Simulation summary

Within LDA, zirconium ditelluride (P-3m1) (pressure: 3 GPa) is found to have a calculated band gap of 0.00 eV.
In experiments on GaSe (P63mc), the band gap is 2.3 eV (film, 3 layers, 77 K, scanning tunnelling spectroscopy). Within rev-vdW-DF2, 4H-gallium selenide (uniaxial strain ∥ [11-20]: +1%) is found to have a calculated band gap of 0.58 eV.
B2NSb (P-6m2) was studied in rev-vdW-DF2, where its atomic volume equals 15.7 Å3/atom.
the magnesium cadmium zinc oxide Mg2CdZnO4 (P3m1) (under +6.75% shear between [1-100] and [0001]) was studied in GGA-PBEsol, where its frequency of the lowest Γ-point optical mode (negative values denote imaginary frequencies) equals 53.78 1/cm.
Mg2Cd4S3Se3 (P3m1) (at 4 GPa) was studied in r²SCAN, where its ΔV/V equals -6.080 %.
hafnium disilicide (P6/mmm) was studied in MACE-MPA-0 (machine-learned potential), where its structural energy difference relative to the Fddd form equals 314.6 meV per atom.
the lead tin titanium oxide Pb2SnTiO6 (Fm-3m) was studied in GGA-PBE, where its calculated min. direct gap equals 2.560 eV.
Within AM05, calcium chloride (Fm-3m) (ε_biax = +3% in the (001) plane, all other strains zero) (remark: without LO-TO splitting) is found to have a maximum zone-center phonon frequency (no LO-TO splitting) of 186 1/cm.
lithium tetraiodoaluminate (Pban) was studied in PBE+D3(BJ), where its atomic volume equals 37.1 Å3/atom.
TaW2MoSe8 (Pmm2) (+2% biaxial strain in the (010) plane, other dimensions held) was studied in PBE+D3(BJ), where its energy relative to the unstrained structure equals 10.84 meV per atom and its mean in-plane stress σ∥ (positive = tensile) equals 4.201 GPa.
Within RPBE, perovskite KNiF3 (Pm-3m) (-0.8% biaxial strain in the (001) plane) (remark: doubtful) is found to have an atomic volume of 13.7 Å3/atom.
Within r²SCAN, cobalt monosilicide (Fm-3m) (remark: doubtful: it includes the strain energy of another functional's geometry) is found to have a structural energy difference relative to the Pmmn form of 610.1 meV per atom.
intermetallic W4CoNi (R-3m) was studied in GGA-PBEsol, where its net magnetization equals 0.16 μB/atom.
Within HSE06@PBE, N4NbO4Ta3 (Cm) ((001) biaxial strain, ε = +2%) is found to have a calculated min. direct gap of 3.510 eV.
the lanthanum scandium yttrium oxide La2ScYO6 (P21/c) was studied in GGA-PBE, where its calculated band gap equals 4.21 eV.
InAl5P6 (P3m1) was studied in MACE-MPA-0+D3(BJ) (machine-learned potential), where its frequency of the lowest Γ-point optical mode (negative values denote imaginary frequencies) equals 46.54 1/cm.